Within r2SCAN+rVV10, Sn2Ta2S7Se (P3m1, No. 156) is found to have a unit cell dimension a of 3.533 Å, a unit cell dimension c of 23.99 Å, a calculated density of 5.782 g/cm^3, an average distance from each atom to its closest neighbor of 2.526 Å, a min. Ta–1NN distance of 2.489 Å and a longest center-to-vertex distance in the Ta coordination polyhedron of 2.611 Å.

Within DFT-r2SCAN, NbTe (P63/mmc, No. 194) (under biaxial strain of +1% in the (11-20) plane) is found to have a unit cell dimension a of 4.565 Å, a unit cell dimension c of 5.327 Å, a calculated density of 7.693 g/cm^3, an average distance from each atom to its closest neighbor of 2.800 Å, a min. Nb–1NN distance of 2.664 Å and a longest center-to-vertex distance in the Nb coordination polyhedron of 2.953 Å.

NiFeCaSi2 (I-4m2, No. 119) (under biaxial strain of -2% in the (001) plane) was studied in DFT-r2SCAN, where its unit cell dimension a equals 3.807 Å, its unit cell dimension c equals 10.08 Å, its calculated density equals 4.790 g/cm^3, its average distance from each atom to its closest neighbor equals 2.400 Å, its min. Si–1NN distance equals 2.251 Å and its longest center-to-vertex distance in the Si coordination polyhedron equals 2.640 Å.

Within DFT-PBEsol, Al2Ru2Ce2C (C2/m, No. 12) is found to have a unit cell dimension a of 10.77 Å, a lattice parameter b of 4.240 Å, a unit cell dimension c of 7.089 Å, a calculated density of 7.137 g/cm^3, an average distance from each atom to its closest neighbor of 2.274 Å and a β (conventional cell) of 128.0 degrees.

Within DFT-PBEsol, PbFeSr2O6 (I4/m, No. 87) (remark: not the ground state) is found to have a unit cell dimension a of 5.595 Å, a unit cell dimension c of 8.205 Å, a calculated density of 6.908 g/cm^3 and an average distance from each atom to its closest neighbor of 2.048 Å.

Within DFT-r2SCAN, FeLuNO (P4/mmm, No. 123) is found to have a unit cell dimension a of 3.310 Å, a unit cell dimension c of 4.315 Å, a calculated density of 9.164 g/cm^3 and an average distance from each atom to its closest neighbor of 2.158 Å.

Within DFT-HSE06, Ca5BaO6 (C2/m, No. 12) (under biaxial strain of +1.5% in the (001) plane) is found to have a unit cell dimension a of 6.154 Å, a lattice parameter b of 10.67 Å, a unit cell dimension c of 6.002 Å, a calculated density of 3.889 g/cm^3, an average distance from each atom to its closest neighbor of 2.377 Å and a min. Ca–1NN distance of 2.330 Å.

Within DFT-r2SCAN, Ni2Co2Ti3ZrGe4 (Pm, No. 6) (4.5 GPa) is found to have a unit cell dimension a of 6.260 Å, a lattice parameter b of 3.739 Å, a unit cell dimension c of 7.052 Å, a calculated density of 7.650 g/cm^3, an average distance from each atom to its closest neighbor of 2.430 Å and a min. Ge–1NN distance of 2.323 Å.

Pt4SeS5Te2 (P1, No. 1) was studied in r2SCAN+D3(BJ), where its unit cell dimension a equals 6.300 Å, its lattice parameter b equals 6.304 Å, its unit cell dimension c equals 7.394 Å, its calculated density equals 8.751 g/cm^3 and its average distance from each atom to its closest neighbor equals 2.450 Å.

Zn2Sb2O7 (C2/m) (+2.4% uniaxial strain along [001]) was studied in DFT-HSE06, where its unit cell dimension a equals 6.181 Å, its lattice parameter b equals 9.568 Å, its unit cell dimension c equals 5.476 Å, its calculated density equals 4.992 g/cm^3, its average distance from each atom to its closest neighbor equals 1.927 Å and its min. Sb–1NN distance equals 1.894 Å.

Within DFT-HSE06, CsNa2TaSe3O (Cm) (at 1 GPa) is found to have a unit cell dimension a of 9.179 Å, a lattice parameter b of 10.26 Å, a unit cell dimension c of 5.926 Å, a calculated density of 4.525 g/cm^3, an average distance from each atom to its closest neighbor of 2.351 Å and a min. O–1NN distance of 1.783 Å.

Within r2SCAN+D3(BJ), C3Se8 (P-1, No. 2) (0.5 GPa) is found to have a unit cell dimension a of 4.413 Å, a lattice parameter b of 9.634 Å, a unit cell dimension c of 12.27 Å, a calculated density of 4.392 g/cm^3, an average distance from each atom to its closest neighbor of 1.904 Å and a min. C–1NN distance of 1.354 Å.

Within DFT-r2SCAN, Sc4CoRu3C8 (I-42m) (at 6 GPa) is found to have a unit cell dimension a of 4.893 Å, a unit cell dimension c of 14.60 Å, a calculated density of 6.063 g/cm^3, an average distance from each atom to its closest neighbor of 1.761 Å, a min. Ru–1NN distance of 2.103 Å and a longest center-to-vertex distance in the Ru coordination polyhedron of 2.201 Å.

Ir2RbCs3Cl2Br10 (Pmm2, No. 25) (2 GPa) was studied in DFT-r2SCAN, where its unit cell dimension a equals 7.178 Å, its lattice parameter b equals 7.198 Å, its unit cell dimension c equals 10.35 Å, its calculated density equals 5.400 g/cm^3, its average distance from each atom to its closest neighbor equals 2.698 Å and its min. Cs–1NN distance equals 3.592 Å.

Within HSE06+D3, C8H6N2O2S4 (P-1, No. 2) (6 GPa) is found to have a unit cell dimension a of 4.421 Å, a lattice parameter b of 5.344 Å, a unit cell dimension c of 9.393 Å, a calculated density of 2.209 g/cm^3, an average distance from each atom to its closest neighbor of 1.288 Å and a min. S–1NN distance of 1.623 Å. When C8H6N2O2S4 (P-1) is measured, a = 4.733, b = 5.627, c = 10.879 Å (single crystal, 298 K, single-crystal X-ray diffraction, on the paper's own axes).

Within DFT-r2SCAN, Ge3Si4C3 (R3m, No. 160) (1.5 GPa) is found to have a unit cell dimension a of 3.416 Å, a unit cell dimension c of 43.93 Å, a calculated density of 4.111 g/cm^3, an average distance from each atom to its closest neighbor of 1.985 Å, a min. Ge–1NN distance of 2.078 Å and a longest center-to-vertex distance in the Ge coordination polyhedron of 2.407 Å.

Within DFT-PBEsol, Fe (Fm-3m, No. 225) (uniaxial strain ε = +0.5% along [111]) is found to have a unit cell dimension a of 3.411 Å, a calculated density of 9.344 g/cm^3, an average distance from each atom to its closest neighbor of 2.408 Å, a min. Fe–1NN distance of 2.408 Å, a longest center-to-vertex distance in the Fe coordination polyhedron of 2.417 Å and an average transverse strain of -0.083 %. In experiments on unstrained Fe (α, Im-3m), the density is 7.87 g/cm³. In experiments on unstrained Fe (γ, fcc, Fm-3m), a = 3.591 Å (295 K).

Within DFT-r2SCAN, Ag2CdZn3Ga2S8 (P1) (+1.5% uniaxial strain along [010]) is found to have a unit cell dimension a of 6.401 Å, a lattice parameter b of 6.781 Å, a unit cell dimension c of 7.862 Å, a calculated density of 4.478 g/cm^3, an average distance from each atom to its closest neighbor of 2.339 Å and a min. Cd–1NN distance of 2.519 Å.

InNaS2 (I-42d, No. 122) was studied in DFT-r2SCAN, where its unit cell dimension a equals 6.478 Å, its unit cell dimension c equals 10.07 Å, its calculated density equals 3.175 g/cm^3 and its average distance from each atom to its closest neighbor equals 2.545 Å.

TiHf2TaSi4 (Pmmm) (-1.5% uniaxial strain along [100]) was studied in DFT-r2SCAN, where its unit cell dimension a equals 3.665 Å, its lattice parameter b equals 4.623 Å, its unit cell dimension c equals 7.607 Å, its calculated density equals 8.994 g/cm^3, its average distance from each atom to its closest neighbor equals 2.615 Å and its min. Hf–1NN distance equals 2.683 Å.

AlCo5 (Amm2, No. 38) (spin polarization neglected) was studied in DFT-PBEsol, where its unit cell dimension a equals 3.944 Å, its lattice parameter b equals 2.493 Å, its calculated density equals 8.565 g/cm^3 and its average distance from each atom to its closest neighbor equals 2.410 Å.

Within DFT-HSE06, V2CoIrSi2 (P-4m2) (-1% uniaxial strain along [110]) is found to have a unit cell dimension a of 3.879 Å, a unit cell dimension c of 11.20 Å, a calculated density of 8.070 g/cm^3, an average distance from each atom to its closest neighbor of 2.372 Å, a min. Co–1NN distance of 2.332 Å and a longest center-to-vertex distance in the Co coordination polyhedron of 2.352 Å.

In3AuCo2Ni4 (Pm, No. 6) (under biaxial strain of -0.75% in the (001) plane) was studied in DFT-PBEsol, where its unit cell dimension a equals 5.091 Å, its lattice parameter b equals 3.989 Å, its unit cell dimension c equals 7.410 Å, its calculated density equals 9.893 g/cm^3, its average distance from each atom to its closest neighbor equals 2.447 Å and its min. Co–1NN distance equals 2.342 Å.

Within DFT-HSE06, zircon-type VLuO4 (I41/amd, No. 141) (under biaxial strain of -1.5% in the (001) plane) is found to have a unit cell dimension a of 6.947 Å, a unit cell dimension c of 6.282 Å, a calculated density of 6.351 g/cm^3, an average distance from each atom to its closest neighbor of 1.783 Å, a min. O–1NN distance of 1.694 Å and a longest center-to-vertex distance in the O coordination polyhedron of 1.694 Å. In the lab, VLuO4 (zircon-type, I41/amd) shows a density of 6.266 g/cm³ (single crystal, 296 K, X-ray density, single-crystal X-ray diffraction). In the lab, unstrained VLuO4 (I41/amd) shows a = 7.023, c = 6.231 Å (powder XRD at ambient conditions).